Simulation summary

Task: estimate the r²SCAN+rVV10 result for HgSH [P21/c].
Answer: D_calc 6.57 g/cm^3, E_compound − E_competing phases 40 meV/atom and atomisation energy per atom 2.18 eV/atom

Q: What does r2SCAN give for SnTa₂Se₄ [#44]?
A: The shear elastic modulus is 28 GPa and the tensile modulus is 70 GPa.

Q: What does perturbation theory (r²SCAN) give for Mg3ZnS4 [P-43m]?
A: The ε_inf specified in the AMSET settings is 4.1.

Q: What does r2SCAN give for the (13-2) surface of Sc5Ga3 [C2/m]?
A: The surface energy γ is 1.36 J m⁻².

Task: estimate the the Boltzmann equation for a metal (r²SCAN, scaled by Ziman's formula, with PBEsol's spin-orbit correction) result for Ta₄Ni₂N [#227].
Answer: phonon-limited resistivity at 77 K from the Ziman formula (r2SCAN, including any spin-orbit correction) 19.69 μΩ·cm

Q: What does r²SCAN+rVV10 give for CoSb(PO₄)₂ [#2]?
A: The ¹²¹Sb Mössbauer quadrupole coupling is 13.29 mm/s.

Q: What does r2SCAN give for UIr₃B₂ [#191]?
A: The D_calc is 17.10 g/cm^3, the E_compound − E_competing phases is -15 meV/atom, the atomisation energy per atom is 7.15 eV/atom and the Fermi-level density of states is 0.37 per eV per atom.

Q: What does Boltzmann equation in r²SCAN, with Sc's mass set to 124 give for Pt₂Sc₂O₇ [#227] (temperature: 300, mass of: Sc, mass: 124.0)?
A: The κl,avg (300 K, BTE, r2SCAN, mass of one element modified) is 11.21 W m⁻¹ K⁻¹, the maximum directional κL at 300 K from the r2SCAN phonon Boltzmann transport equation with one element's mass modified is 11.21 W m⁻¹ K⁻¹, the smallest principal component of the lattice thermal conductivity tensor at 300 K from the Boltzmann transport equation with r²SCAN and a modified mass for one element is 11.21 W m⁻¹ K⁻¹, the ratio of maximum to minimum directional lattice thermal conductivity at 300 K from the Boltzmann transport equation with r2SCAN and an altered atomic mass for one element is 1.00, the orientationally averaged lattice thermal conductivity κl at 300 K with monoisotopic elements and mass substitution on one species (Peierls–Boltzmann equation, r2SCAN) is 11.23 W m⁻¹ K⁻¹ and the average frequency-normalised phonon broadening at 300 K from Boltzmann transport in r2SCAN with a modified mass for one element is 1.80 %.

Task: estimate the r2SCAN result for PbAu₃O₆ [#12].
Answer: compression modulus 80 GPa

Q: What does r2SCAN give for Y₃MgC [#221]?
A: The E_f is -0.30 eV/atom.

Q: What does r²SCAN+rVV10 give for Cu₂MgSnTe₄ [#82]?
A: The E_f is -0.35 eV/atom.

Q: What does rev-vdW-DF2 give for Cu₃HfTe₄ [#215]?
A: The E_f is -0.31 eV/atom.

Q: What does LDA give for MoCr₃ [#63]?
A: The average volume per atom is 12.0 Å^3/atom.

Q: What does HSE06 give for Ca₃GaAs₃ [#62]?
A: The lattice thermal conductivity (LTC) along the highest-LTC direction, HSE06-BTE, 300 K is 2.94 W m⁻¹ K⁻¹.

Q: What does r2SCAN give for ScCuCd₂ [#139]?
A: The average volume per atom is 18.7 Å^3/atom.

Q: What does AMSET without the carriers' screening of phonons (r²SCAN's bands fitted to HSE06's, with spin-orbit coupling) give for AgCd₂AlS₄ [#31] (temperature: 600, bands: hse06, carriers: holes, doping: 19)?
A: The hole mobility at 600 K (AMSET) is 2 cm²/(V s), the hole mobility μh at 600 K along the second-highest-mobility axis (AMSET) is 2 cm²/(V s), the fraction of hole scattering due to polar phonons in the pure crystal at 600 K is 91 %, the polar optical phonon scattering rate of holes in the pure crystal at 600 K is 345.9 per ps, the hole drift mobility μ computed using AMSET at a carrier density of 10¹⁹ cm⁻³ and 600 K is 2 cm²/(V s) and the AMSET electrical conductivity at 600 K for a hole concentration of 10¹⁹ cm⁻³ is 3 S/cm.

Q: What does r²SCAN+U give for BiMnO₃ [#62]?
A: The average volume per atom is 12.1 Å^3/atom.

Task: estimate the HSE06 result for Ca₄MnS₅ [#82].
Answer: theoretical band-gap energy 3.81 eV

Task: estimate the HSE06 result for ErZn₃P₃ [#194] (remark: 4f levels left out).
Answer: theoretical band-gap energy 0.83 eV

Q: What does r²SCAN+U give for Cs₄FeO₃ [#2]?
A: The compression modulus is 26 GPa.

Task: estimate the Boltzmann equation in r²SCAN result for RuAsTe [P21/c].
Answer: relative coherence contribution to the lattice thermal conductivity at 300 K (BTE, r2SCAN) 0.46 %, lattice thermal conductivity anisotropy ratio κ_max/κ_min at 300 K (BTE, r2SCAN) 1.18, smallest eigenvalue of the κL tensor at 300 K (r2SCAN-BTE) 20.12 W m⁻¹ K⁻¹, r2SCAN Boltzmann-equation mean phonon linewidth relative to frequency at 300 K 0.20 % and κl,avg at T = 300 K (r²SCAN) 22.2 W m⁻¹ K⁻¹

Q: What does r2SCAN give for PdBe₂ [#70]?
A: The net magnetic moment μ is 0.00 μB/atom.

Q: What does linear response in r²SCAN give for Al2Ti5N3 [R-3m]?
A: The electron-phonon coupling strength is 0.44.

Task: estimate the r2SCAN result for the (110) surface of Bi₃ScMo₂O₁₂ [#15].
Answer: ionization energy 8.24 eV

Q: What does r²SCAN+rVV10 give for stannite Cu₂CdSnS₄?
A: The average volume per atom is 20.9 Å^3/atom.

Task: estimate the r²SCANh result for In₂SiSe [#122].
Answer: net magnetic moment μ 0.00 μB/atom

Q: What does r2SCAN give for Ag₂Se [#19]?
A: The average volume per atom is 20.1 Å^3/atom.
In experiments on it, the volume is 19.80 Å³/atom (diffraction).

Q: What does r2SCAN give for Ni2FeO4 [Fd-3m]?
A: The minimum plasma energy over polarizations is 1.83 eV, the principal plasma energy ratio ħω_p,mid/ħω_p,max is 1, the total solar absorptance of a smooth, flat surface is 68 %, the T_vis (daylight, 10 nm thick film) is 56 %, the −ε′/ε″ (633 nm) is 0.00 and the reflectance R at λ = 633 nm is 27 %.

Q: What does Boltzmann equation in r²SCAN+U give for wolframite-type MnMoO₄ [#13]?
A: The coherence fraction κC/κL at 300 K (r2SCAN+U, BTE) is 8.00 % and the mean fractional phonon linewidth ⟨Γ/ω⟩ at T = 300 K from r²SCAN+U is 2.4 %.

Task: estimate the Boltzmann equation in r²SCAN result for Ce₅Hf₂O₁₂ [#12] (remark: without scattering by electrons or spins).
Answer: lattice thermal conductivity anisotropy ratio κ_max/κ_min at 300 K (BTE, r2SCAN) 1.39, smallest eigenvalue of the κL tensor at 300 K (r2SCAN-BTE) 4.13 W m⁻¹ K⁻¹ and κl,avg at T = 300 K (r²SCAN) 4.69 W m⁻¹ K⁻¹

Q: What does r²SCAN+D4 give for AlGeTe [#166]?
A: The lattice thermal conductivity along the most conductive direction at 300 K (dispersion-corrected r2SCAN) is 29.1 W m⁻¹ K⁻¹.

Task: estimate the optB86b-vdW result for Sr₂Al [#12].
Answer: E_f -0.13 eV/atom